Computed values

Q: What does HSE06 give for MgCd2ZnS4 (space group I-4, tetragonal)?
A: The computed widest gap near the Fermi level is 2.923 eV and the computed gap between filled and empty levels is 2.923 eV.

Q: What does PBEsol give for a neutral iodine monovacancy (VI) (site 3 of 3) in ordered Na0.8Li0.2I (space group Immm, orthorhombic) (simulation box of 50 atoms)?
A: The computed widest gap near the Fermi level is 2.693 eV and the computed gap between filled and empty levels is 0.401 eV.

Q: What does r2SCAN+D3(BJ)-ATM give for substitutional nitrogen on the oxygen site (NO) (site 1 of 3) in AlHfNbO6 (space group P4_2nm, tetragonal) (doped with 4.17% nitrogen)?
A: The computed widest gap near the Fermi level is 1.793 eV and the computed gap between filled and empty levels is 1.793 eV.

Q: What does r2SCAN give for Ba5Sb4 (space group P2_1/c, monoclinic)?
A: The computed widest gap near the Fermi level is 0.429 eV and the computed gap between filled and empty levels is 0.429 eV.

Task: estimate the PBEsol result for K5PtAuO2 (space group P4/mmm, tetragonal).
Answer: computed widest gap near the Fermi level 1.437 eV and computed gap between filled and empty levels 0.000 eV

Task: estimate the r2SCANh result for substitutional arsenic on the oxygen site (AsO) (4-fold site) in pyrochlore indium pyrosilicate (1/28 substitution) (remark: doubtful).
Answer: computed widest gap near the Fermi level 1.258 eV and computed gap between filled and empty levels 1.258 eV

Q: What does HSE06+D3(BJ) give for hexagonal GaTe (space group P63/mmc)?
A: The computed widest gap near the Fermi level is 0.592 eV and the computed gap between filled and empty levels is 0.592 eV.
In the lab, GaTe (P63/mmc) shows a smallest direct gap of 1.45 eV (film, optical transmission).

Q: What does PBEsol give for a neutral barium monovacancy (VBa) (3-fold site) in Ba4N2HBr (space group R-3m, rhombohedral) (simulation box of 32 atoms)?
A: The computed widest gap near the Fermi level is 1.077 eV and the computed gap between filled and empty levels is 0.000 eV.

Task: estimate the LDA result for CuAlSeTe (space group I212121).
Answer: computed widest gap near the Fermi level 0.708 eV and computed gap between filled and empty levels 0.708 eV

Task: estimate the HSE06 result for Ge substituting for Al in NbIrCuAl (space group F-43m) (1 in 8).
Answer: computed widest gap near the Fermi level 0.496 eV and computed gap between filled and empty levels 0.000 eV

Q: What does CAM-B3LYP give for substitutional phosphorus on the sulfur site (PS) (next to 3 Hf) in HfSn2S2Se4 (space group P3m1, trigonal) (1/8 substitution) (remark: doubtful: a missing or small moment may come from starting with too little spin, or none)?
A: The computed widest gap near the Fermi level is 1.492 eV, the net spin moment of the cell is 0.000 μB and the largest spin moment on one atom is 0.000 μB.

Task: estimate the LDA result for a neutral Ga vacancy (next to 1 In and 3 Se) in InGa3Se3S (space group R3m) (32-atom cell).
Answer: computed widest gap near the Fermi level 0.289 eV and computed gap between filled and empty levels 0.000 eV

Task: estimate the HSE06 result for substitutional carbon on the phosphorus site (CP) (site 1 of 4) in ordered InP0.5As0.5 (space group Cm, monoclinic) (1/8 substitution).
Answer: computed widest gap near the Fermi level 0.687 eV and computed gap between filled and empty levels 0.000 eV

Task: estimate the HSE06 result for Bi substituting for Te (4-fold site) in Sc4N2Te3 (space group Pnma) (1 in 12).
Answer: computed widest gap near the Fermi level 0.944 eV and computed gap between filled and empty levels 0.000 eV

Q: What does HSE06 give for Ti substituting for In (site 1 of 2) in bixbyite In2O3 (space group Ia-3) (1 in 16)?
A: The computed widest gap near the Fermi level is 2.620 eV and the computed gap between filled and empty levels is 0.000 eV.
When In2O3 (Ia-3) is measured, the optical gap is 3.75 eV (undoped).

Task: estimate the HISS result for Al substituting for Ga (site 2 of 4) in Ga8PAs7 (space group R3) (1 in 16).
Answer: computed widest gap near the Fermi level 0.466 eV and computed gap between filled and empty levels 0.466 eV

Task: estimate the evGW0@r2SCAN result for wolframite-type scandium orthotantalate.
Answer: computed widest gap near the Fermi level 6.337 eV and computed gap between filled and empty levels 6.337 eV

Q: What does HSE06 give for substitutional nitrogen on the oxygen site (NO) (site 15 of 15) in Al10Ge2O19 (space group Cmc2_1, orthorhombic) (1/38 substitution)?
A: The computed widest gap near the Fermi level is 3.404 eV, the computed gap between filled and empty levels is 3.404 eV, the net spin moment of the cell is 1 μB and the largest spin moment on one atom is 0.637 μB.

Task: estimate the HSE06 result for NaNiAsO4 (space group P-1, triclinic).
Answer: computed widest gap near the Fermi level 4.529 eV, computed gap between filled and empty levels 4.529 eV and largest spin moment on one atom 1.754 μB

Q: What does r2SCAN+rVV10 give for Na3CoO2 (space group P4_2/mnm, tetragonal)?
A: The computed widest gap near the Fermi level is 1.031 eV and the computed gap between filled and empty levels is 1.031 eV.

Task: estimate the HSE06 result for manganese monoselenide (space group I-4m2, tetragonal).
Answer: computed widest gap near the Fermi level 3.222 eV, computed gap between filled and empty levels 3.222 eV and largest spin moment on one atom 4.491 μB
Measurements on MnSe (NaCl type, Fm-3m) find a band gap of 2.5 eV.

Task: estimate the DD-r2SCANH result for substitutional lead on the vanadium site (Pb_{V}) in yttrium vanadate (space group I4_1/amd, tetragonal) (1/6 substitution) (remark: doubtful).
Answer: computed widest gap near the Fermi level 3.872 eV, net spin moment of the cell 1 μB and largest spin moment on one atom 0.248 μB
In the lab, undoped YVO4 (I41/amd) shows a band gap of 3.8 eV.

Q: What does r2SCAN give for substitutional sulfur on the nitrogen site (SN) (site 1 of 2) in Ga5AlN2P4 (space group Cm, monoclinic) (1/6 substitution)?
A: The computed widest gap near the Fermi level is 0.806 eV and the computed gap between filled and empty levels is 0.000 eV.

Q: What does HSE06 give for a neutral phosphorus monovacancy (VP) (site 6 of 8) in ordered In0.375Al0.625P (space group R3m, rhombohedral) (simulation box of 48 atoms) (remark: doubtful: a hybrid seldom loses a moment, so this one has probably kept a false state from its start)?
A: The computed widest gap near the Fermi level is 1.043 eV, the computed gap between filled and empty levels is 0.000 eV, the net spin moment of the cell is 0.000 μB and the largest spin moment on one atom is 0.000 μB.